(11-20)-oriented manganese monoantimonide surface in P63/mmc, No. 194, 6.0-Å-thick slab
functional: r2SCAN
work function Φ: 4.41 eV

(010)-oriented ordered Ta0.5Nb0.5As0.5P0.5 surface in Imm2, No. 44, 5.1-Å-thick slab
functional: r2SCAN
work function Φ: 4.56 eV

(101)-oriented KNi2Se2 surface in I4/mmm, No. 139, 11.1-Å-thick slab
functional: PBEsol
work function Φ: 4.28 eV

(110)-oriented TiWSi4 surface in F222, No. 22, 4.1-Å-thick slab
functional: PBE
work function Φ: 4.21 eV

NiAl, (110) film, about 12 Å thick, with Pt for the outermost Al
functional: r2SCAN
work function Φ: 5.16 eV

(100)-oriented CoNi4Si10 surface in C2/m, No. 12, 11.0-Å-thick slab
functional: vdW-DF2
work function Φ: 4.82 eV

zinc gallium sulfide, Al atom occupying a Zn lattice site in a sheet, substitution level 1/4
functional: PBEsol
work function Φ: 3.70 eV

iron diantimonide, (010) thin film, thickness of about 10 Å, with substitution of the outermost Sb by As
functional: PBE
work function Φ: 4.77 eV

(101)-oriented L10 NiFe surface, 6.1-Å-thick slab
functional: RPBE
work function Φ: 4.56 eV

TiCrAlC in P-3m1, (10-10) surface, 5.1 Å film
functional: PBEsol
remark: doubtful
work function Φ: 4.41 eV

NbWS4, two-dimensional crystal
functional: r2SCAN
work function Φ: 6.07 eV

ordered NbS0.5Te1.5, two-dimensional crystal
functional: PBEsol
remark: doubtful
work function Φ: 5.14 eV

(001)-oriented FeB-type hafnium monosilicide surface in Pnma, No. 62, 7.8-Å-thick slab
functional: PW91
work function Φ: 4.06 eV

vanadium disilicide, (0001) thin film, thickness of about 8 Å, with substitution of the outermost V by Nb
functional: revPBE
work function Φ: 3.55 eV

(11-20)-oriented TaWMoP3 surface in P3m1, No. 156, 6.5-Å-thick slab
functional: r2SCAN
work function Φ: 4.43 eV

(010)-oriented CaSn surface in Cmcm, No. 63, 22.9-Å-thick slab
functional: PBEsol
work function Φ: 2.58 eV

(110)-oriented Ta2NbRu3 surface in P4/mmm, No. 123, 8.6-Å-thick slab
functional: PBE
work function Φ: 4.18 eV

(010)-oriented Nb3WSi8 surface in Immm, No. 71, 12.2-Å-thick slab
functional: PBE
work function Φ: 4.26 eV

WMo in Cmmm, (100) surface, 7.9 Å film
functional: PBE
work function Φ: 4.04 eV

(010)-oriented CoCuGeSi surface in Pmn21, No. 31, 16.9-Å-thick slab
functional: WC
work function Φ: 4.75 eV

barium iron arsenide, (101) thin film, thickness of about 8 Å, with substitution of the outermost As by Bi
functional: LDA
remark: doubtful: the cells may be in different spin or electronic states, so their differences needn't come from the stated change
work function Φ: 3.77 eV

(11-20)-oriented ordered Ta0.5Nb0.5C surface in P-6m2, No. 187, 9.3-Å-thick slab
functional: PW91
work function Φ: 4.20 eV

(100)-oriented pyrite palladium diselenide surface, 6.2-Å-thick slab
functional: PBE
work function Φ: 5.01 eV
experiment: PdSe2 (puckered pentagonal layered, Pbca): work function = 4.88 eV (film, 20 layers, Kelvin probe force microscopy)

(11-20)-oriented Ni2Cu surface in P-3m1, No. 164, 3.8-Å-thick slab
functional: LDA
work function Φ: 4.39 eV

(010)-oriented TiNbB2 surface in Amm2, No. 38, 8.2-Å-thick slab
functional: PBEsol
work function Φ: 3.94 eV

(001)-oriented B1 yttrium monobismuthide surface, 9.5-Å-thick slab
functional: PBE
work function Φ: 3.79 eV

(100)-oriented epsilon-Ag3Sn surface in Pmmn, No. 59, 9.6-Å-thick slab
functional: PBEsol
work function Φ: 4.50 eV

3R-niobium(IV) sulfide, two-dimensional crystal, 4-layer-thick film
functional: rev-vdW-DF2
work function Φ: 6.32 eV

(110)-oriented B1 aluminium nitride surface, 4.3-Å-thick slab
functional: PBE+D3(BJ)
work function Φ: 4.30 eV
experiment: AlN (P63mc): work function = 4.7 eV

(100)-oriented LaIrNiAs2 surface in P4/nmm, No. 129, 8.7-Å-thick slab
functional: PBEsol
work function Φ: 4.10 eV

W2MoCrN4 in Cm, (010) surface, 4.2 Å film
functional: PBEsol
work function Φ: 4.35 eV

(001)-oriented C54-titanium disilicide surface, 10.6-Å-thick slab
functional: PBE
work function Φ: 3.78 eV
experiment: TiSi2 (Fddd): work function = 4.53 eV (photoemission in ultrahigh vacuum)